Computed values

| Formula | Space group | System | Method | Remark | Result | experimental value |
|---|---|---|---|---|---|---|
| MnPd5Si | P4/mmm | - | MACE-MPA-0 (machine-learned potential) | - | E_form -0.47 eV per atom | - |
| Co2NiPd | P3m1 | - | DFT-PBEsol | - | modulus of elasticity (Hill average) 251.6 GPa; c11 375.7 GPa; c12 162.3 GPa; c13 133.2 GPa; c33 393.6 GPa; c44 73.47 GPa | - |
| ordered NiSi0.25Ge0.75 | Pm | +1.5% biaxial strain in the (010) plane | DFT (LDA) | - | volume per atom 12.5 Å^3/atom | - |
| Ba4LiO12Ta3 | Im-3m | - | DFT-PBEsol | - | electron effective mass m* 0.72 m_0 | - |
| Mn2Ni3Pt2Ru3 | P4/mmm | - | DFT (r2SCAN) | doubtful | lowest q = 0 optical phonon frequency ν_opt (minus sign if imaginary) 53.80 cm^-1 | - |
| Ni2Cu3 | Immm | +2% biaxial strain in the (100) plane, other dimensions held | HISS | - | average of the two in-plane principal stresses (tension taken as positive) 4.426 GPa | - |
| Si2H4O2SSe | Pc | at 2 GPa | HSE06+D3 | - | volume per atom 13.0 Å^3/atom | - |
| MnC18N5H16O4 | P-1 | +4.5% uniaxial strain along [001], other dimensions held | hybrid DFT (HSE06) | - | magnetic moment per atom 0.09 μ_B/atom | - |
| Al4CoIr5 | P4/mmm | +0.5% biaxial strain in the (001) plane | MACE-MPA-0 (machine-learned potential) | - | energy relative to the unstrained structure 0.565 meV/atom; average of the two in-plane principal stresses (tension taken as positive) 1.296 GPa | - |
| HfPt | Pmma | - | TM | - | density of states N(E) averaged over approximately EF ± 0.2 eV 0.831 states/eV per atom; ⟨vF⟩ 4.462 10⁵ m/s | - |
| ordered Hg0.6Zn0.4S | Cm | - | hybrid DFT (HSE06) | - | computed minimum direct energy gap 1.291 eV | - |
| Cu2Si2U | I4/mmm | - | PET-OMat-S (machine-learned potential) | - | volume per atom 15.6 Å^3/atom | volume = 15.75 Å³/atom (diffraction) |